DFT results

compound; symmetry; system; method; remark; net magnetization [Bohr magnetons per atom]; measured
FeO; P63/mmc; -; AM05; -; 2.00; -
Ni5B2; Cmmm; spins ferromagnetic; SCAN; -; 0.25; -
Mn4Fe2InGa; Pmmm; on the lattice of Mn4Fe2AlGa; DFT (r2SCAN); -; 1.77; -
BaFeSb2O6; R3, No. 146; -; DFT (r2SCAN); -; 0.40; -
CuWO3F2; P2_1/m, No. 11; -; hybrid DFT (HSE06); -; 0.14; -
Mn3Sn; P63/mmc; -; DFT-PBEsol; -; 1.25; -
Co2IrNi3Ga2; P-4m2, No. 115; -; PBEsol+SOC; -; 0.52; -
CoPt3; Pm-3m, No. 221; -; MN15-L; -; 0.90; saturation moment per atom = 0.7 μB
Ni; Fm-3m; -; DFT (r2SCAN); -; 0.74; saturation moment per atom = 0.6 μB (bulk value)
Nb3CuFe2; P4/mmm, No. 123; -; mTASK; -; 0.46; -
Mn3Pt; P-4m2; +4.5% biaxial strain in the (100) plane; WC; -; 0.00; -
MnPt2Sb; I4/mmm; -; OFR2; -; 0.99; -
Fe5PbAl4; P4/mmm, No. 123; -; DFT-PBEsol; -; 0.60; -
MnNi2Sb; P4/mmm, No. 123; -; DFT (r2SCAN); -; 0.00; MnNi2Sb (Fm-3m): saturation moment per atom = 0.8175 μB (low-temperature magnetization)
Cu2CrSe4; Ama2, No. 40; -; r²SCAN+rVV10; -; 0.15; -
VS2; Fmm2, No. 42; -; TPSS; -; 0.31; -
Zr2VS4Te2; Cm; -; r²SCAN+D3(BJ); -; 0.15; -
VCo4Al3; P4/mmm, No. 123; -; hybrid DFT (HSE06); -; 0.33; -
Cr4N3; I4/mmm, No. 139; -; DFT (LDA); doubtful; 0.20; -
InFeGaF6; C2, No. 5; magnetic moments in a 90° spiral; hybrid DFT (HSE06); -; 0.00; -
Sc4CoAg3; P4/mmm, No. 123; +3.6% [001] uniaxial strain, lateral dimensions fixed; DFT (r2SCAN); -; 0.07; -
MgCdMn2Te4; R3m, No. 160; -; DFT-PBEsol; not the ground state; 1.25; -
Co8Al; I4/mmm, No. 139; ferromagnetic; DFT-PBEsol; -; 1.26; -
RhPt6Ag3; P3m1, No. 156; -; HSE12; -; 0.34; -
Cu5Co7; P3m1, No. 156; -; DFT (r2SCAN); -; 1.01; -
Ta2Cr2AlC3; P6_3/mmc, No. 194; biaxially strained by -0.5% in the (0001) plane; DFT (r2SCAN); -; 0.37; -
VCo2; Immm; -; BEEF-vdW; -; 0.52; -
Sc3CrHf3N8; R-3m, No. 166; -; MVS; -; 0.18; -
HfMn2Cu; P4/mmm, No. 123; -; WC; -; 1.15; -
MnTe5; Cmmm; -; DFT (LDA); not the ground state; 0.60; -
UGeO4; I4_1/amd, No. 141; -; EV93; -; 0.33; -
NaCrSe2; P-3m1, No. 164; under an applied pressure of 3 GPa; optPBE-vdW; -; 0.75; NaCrSe2 (R-3m) at ambient pressure: saturation moment per atom = 0.75 μB (single crystal, in a saturating field, 2 K, SQUID magnetometry)